Task: estimate the HSE06 result for the (1 0 0) surface plane of tetragonal Cd2Cu9Ca (No. 127) (8.3 Å thick film) (remark: doubtful: it includes the strain energy of another functional's geometry).
Answer: surface formation energy 1.22 J/m^2

Task: estimate the PBEsol+DMFT result for NaLiV2S4 (P-3m1).
Answer: largest paramagnetic-state d-shell local moment at long times 0.015 Bohr magnetons and largest instantaneous d-electron local moment 1.824 Bohr magnetons

Task: estimate the HSEsol result for Te substituting for I (site 1 of 2) in CsCrI3 (Pbcn) (1 in 24).
Answer: net spin magnetic moment per cell 31 Bohr magnetons and largest on-site spin moment 3.816 Bohr magnetons

Task: estimate the HSE06 result for a sheet of CoC4N2H4Cl2 (Cmmm) (1 layer).
Answer: largest on-site spin moment 2.666 Bohr magnetons

Task: estimate the r2SCAN result for Br_O (2-fold site) in tetragonal MoVO5 (No. 85) (sublattice concentration 1/20).
Answer: density of states within about 0.4 eV of the Fermi energy 0.188 states/eV per atom, spin polarization near the Fermi level 56.20 %, net spin magnetic moment per cell 4.999 Bohr magnetons and largest on-site spin moment 1.364 Bohr magnetons

Task: estimate the LDA result for monoclinic InNiCoSb (No. 4) (remark: doubtful: it includes the strain energy of another functional's geometry).
Answer: enthalpy of formation 0.00 eV atom⁻¹

Q: What does GAM give for neutral V_Sc (14-fold site) in monoclinic Rh7Sc3P4 (No. 12) (28 atoms/cell)?
A: The density of states within about 0.4 eV of the Fermi energy is 0.543 states/eV per atom.

Q: What does r2SCAN give for Ti_V in zircon VScO4 (sublattice concentration 1/8)?
A: The computed maximum gap around the Fermi energy is 2.954 eV and the computed E_gap (HOMO-LUMO) is 0.085 eV.
Experiment gives undoped VScO4 (I41/amd) an optical gap of 3.49 eV (77 K, lowest band of the luminescence excitation spectrum).